Computed values

According to HSE, monoclinic C9H16O3 (#4) has a theoretical band gap Eg of 6.47 eV. According to HSE, rhombohedral AcNaSe2 (#166) has a theoretical band gap Eg of 3.06 eV. According to r2SCAN+rVV10, monoclinic Ba11Bi14Cd8 (#12) has a theoretical band gap Eg of 0.00 eV. According to HSE, RbPu2F7 (Cmmm) has a theoretical band gap Eg of 3.73 eV. According to r2SCAN+rVV10, triclinic C6H8N12Zn (#2) has a theoretical band gap Eg of 3.50 eV. At the HSE level, monoclinic LiO5PuSr (#15) shows a theoretical band gap Eg of 3.15 eV. According to r2SCAN+rVV10, monoclinic BrISc (#11) has a theoretical band gap Eg of 0.42 eV. At the HSE level, tetragonal C37H28O4 (#82) shows a theoretical band gap Eg of 4.29 eV. At the HSE level, monoclinic Al2BrITe2 (#8) shows a theoretical band gap Eg of 2.62 eV. At the HSE level, monoclinic C10H24Cl2GeP2 (#15) shows a theoretical band gap Eg of 4.83 eV. At the r2SCAN+rVV10 level, orthorhombic CaLa2Se4 (#63) shows a theoretical band gap Eg of 1.57 eV. At the r²SCAN level, monoclinic Pt3Te2 (#15) shows a theoretical band gap Eg of 0.00 eV. According to HSE, triclinic RbS2SeSn (#2) has a theoretical band gap Eg of 2.07 eV. At the HSE level, monoclinic Cl6Cs3K2Rb (#12) shows a theoretical band gap Eg of 6.32 eV. According to r²SCAN, hexagonal P7Rh12Sc2 (#174) has a theoretical band gap Eg of 0.00 eV. At the HSE level, tetragonal CFe6Ge2 (#123) shows a theoretical band gap Eg of 0.00 eV. At the r²SCAN level, orthorhombic Ru4Ti3V (#47) shows a theoretical band gap Eg of 0.00 eV. According to HSE, tetragonal Br5Cs2Cu (#107) has a theoretical band gap Eg of 0.91 eV. According to r2SCAN+rVV10, monoclinic H2O4Te (#7) has a theoretical band gap Eg of 2.63 eV. According to HSE, monoclinic CsK2LaO8V2 (#11) has a theoretical band gap Eg of 5.33 eV. At the r²SCAN level, CaCo3Si2 (P6/mmm) shows a theoretical band gap Eg of 0.00 eV. According to r2SCAN+rVV10, tetragonal BaFTe2Y (#123) has a theoretical band gap Eg of 1.12 eV. According to HSE, orthorhombic Li2O2 (#62) has a theoretical band gap Eg of 4.30 eV. As measured, Li2O2 (P63/mmc) has an optical gap of 3.0 eV (powder, 295 K, UV/Vis diffuse reflectance). According to HSE, orthorhombic MgO2Zn (#26) has a theoretical band gap Eg of 3.86 eV. In the lab, Mg0.5Zn0.5O (alloy) shows a band gap of 4.5 eV (film, metastable solid solution).